First-principles data

* MgFe2B6 [Immm]: r2SCAN (remark: metallic, and in good metals electrons carry most of the heat) ratio of bulk modulus to shear modulus 1.58, longitudinal sound velocity 9.32 km/s, transverse wave speed c$_{T}$ 5.46 km/s, v$_{m}$ 6.05 km/s, Debye temp. 885 K, theoretical minimum κ$_{L}$ 2.7 W/m·K
* yttrium niobium oxide Y$_{6}$NbO$_{12}$ [R$\bar{3}$]: r2SCAN ratio of bulk modulus to shear modulus 2.09, longitudinal sound velocity 7.08 km/s, transverse wave speed c$_{T}$ 3.83 km/s, v$_{m}$ 4.27 km/s, Debye temp. 534 K, theoretical minimum κ$_{L}$ 1.4 W/m·K
* Ti$_{2}$PdPtIn$_{2}$ intermetallic [P$\bar{6}$m2]: r2SCAN (remark: metallic, and in good metals electrons carry most of the heat) ratio of bulk modulus to shear modulus 3.13, longitudinal sound velocity 4.47 km/s, transverse wave speed c$_{T}$ 2.12 km/s, v$_{m}$ 2.38 km/s, Debye temp. 273 K, theoretical minimum κ$_{L}$ 0.72 W/m·K
* silver indium tin sulfide Ag$_{2}$InSnS$_{4}$ [Pmn2$_{1}$]: r2SCAN+rVV10 (remark: metallic, and in good metals electrons carry most of the heat) ratio of bulk modulus to shear modulus 4.37, longitudinal sound velocity 3.72 km/s, transverse wave speed c$_{T}$ 1.56 km/s, v$_{m}$ 1.76 km/s, Debye temp. 180 K, theoretical minimum κ$_{L}$ 0.45 W/m·K
* Sm [Fm$\bar{3}$m]: r2SCAN (remark: metallic, and in good metals electrons carry most of the heat) ratio of bulk modulus to shear modulus 1.92, longitudinal sound velocity 2.88 km/s, transverse wave speed c$_{T}$ 1.60 km/s, v$_{m}$ 1.78 km/s, Debye temp. 164 K, theoretical minimum κ$_{L}$ 0.32 W/m·K [experiment: Sm (R-3m): longitudinal speed of sound 2.89 km/s, transverse speed of sound 1.64 km/s; Sm (α): Debye temperature 169 K (from elastic constants, value at 0 K)]
* Yb$_{3}$Ir$_{3}$Ga$_{8}$ intermetallic [Immm]: r2SCAN (remark: metallic, and in good metals electrons carry most of the heat) ratio of bulk modulus to shear modulus 1.83, longitudinal sound velocity 3.91 km/s, transverse wave speed c$_{T}$ 2.20 km/s, v$_{m}$ 2.45 km/s, Debye temp. 279 K, theoretical minimum κ$_{L}$ 0.68 W/m·K
* barium nickel palladium oxide Ba$_{2}$NiPdO$_{5}$ [Cmc2$_{1}$]: r2SCAN+U (remark: metallic, and in good metals electrons carry most of the heat) ratio of bulk modulus to shear modulus 2.28, longitudinal sound velocity 4.61 km/s, transverse wave speed c$_{T}$ 2.43 km/s, v$_{m}$ 2.71 km/s, Debye temp. 327 K, theoretical minimum κ$_{L}$ 0.86 W/m·K
* Co$_{2}$NiGa$_{2}$ intermetallic [Cmcm]: r2SCAN (remark: metallic, and in good metals electrons carry most of the heat) ratio of bulk modulus to shear modulus 2.36, longitudinal sound velocity 5.56 km/s, transverse wave speed c$_{T}$ 2.89 km/s, v$_{m}$ 3.24 km/s, Debye temp. 425 K, theoretical minimum κ$_{L}$ 1.2 W/m·K
* Ca$_{2}$Zn$_{3}$GaAl$_{4}$ intermetallic [P$\bar{4}$m2]: r2SCAN (remark: metallic, and in good metals electrons carry most of the heat) ratio of bulk modulus to shear modulus 1.69, longitudinal sound velocity 5.49 km/s, transverse wave speed c$_{T}$ 3.16 km/s, v$_{m}$ 3.51 km/s, Debye temp. 389 K, theoretical minimum κ$_{L}$ 0.91 W/m·K
* YIrSn intermetallic [Pnma]: r2SCAN (remark: metallic, and in good metals electrons carry most of the heat) ratio of bulk modulus to shear modulus 3.52, longitudinal sound velocity 4.12 km/s, transverse wave speed c$_{T}$ 1.87 km/s, v$_{m}$ 2.11 km/s, Debye temp. 227 K, theoretical minimum κ$_{L}$ 0.57 W/m·K
* In2CrSe4 [Imma]: r2SCAN+rVV10 (remark: metallic, and in good metals electrons carry most of the heat) ratio of bulk modulus to shear modulus 3.90, longitudinal sound velocity 3.84 km/s, transverse wave speed c$_{T}$ 1.68 km/s, v$_{m}$ 1.89 km/s, Debye temp. 193 K, theoretical minimum κ$_{L}$ 0.47 W/m·K
* YMg$_{3}$Rh intermetallic [P2$_{1}$/m]: r2SCAN (remark: metallic, and in good metals electrons carry most of the heat) ratio of bulk modulus to shear modulus 2.68, longitudinal sound velocity 4.56 km/s, transverse wave speed c$_{T}$ 2.28 km/s, v$_{m}$ 2.55 km/s, Debye temp. 272 K, theoretical minimum κ$_{L}$ 0.65 W/m·K
* titanium copper boride TiCuB [Cmcm]: r2SCAN (remark: metallic, and in good metals electrons carry most of the heat) ratio of bulk modulus to shear modulus 1.39, longitudinal sound velocity 7.78 km/s, transverse wave speed c$_{T}$ 4.71 km/s, v$_{m}$ 5.21 km/s, Debye temp. 701 K, theoretical minimum κ$_{L}$ 2.0 W/m·K
* Ge$_{5}$TeSe$_{4}$ [C2/m]: r2SCAN ratio of bulk modulus to shear modulus 1.19, longitudinal sound velocity 4.39 km/s, transverse wave speed c$_{T}$ 2.76 km/s, v$_{m}$ 3.04 km/s, Debye temp. 317 K, theoretical minimum κ$_{L}$ 0.68 W/m·K
* copper tin fluoride CuSnF$_{6}$ [P$\bar{1}$]: r2SCAN ratio of bulk modulus to shear modulus 1.21, longitudinal sound velocity 3.52 km/s, transverse wave speed c$_{T}$ 2.21 km/s, v$_{m}$ 2.43 km/s, Debye temp. 307 K, theoretical minimum κ$_{L}$ 0.79 W/m·K
* PdGeF$_{6}$ [P$\bar{3}$1c]: r2SCAN ratio of bulk modulus to shear modulus 1.73, longitudinal sound velocity 4.30 km/s, transverse wave speed c$_{T}$ 2.45 km/s, v$_{m}$ 2.73 km/s, Debye temp. 353 K, theoretical minimum κ$_{L}$ 0.97 W/m·K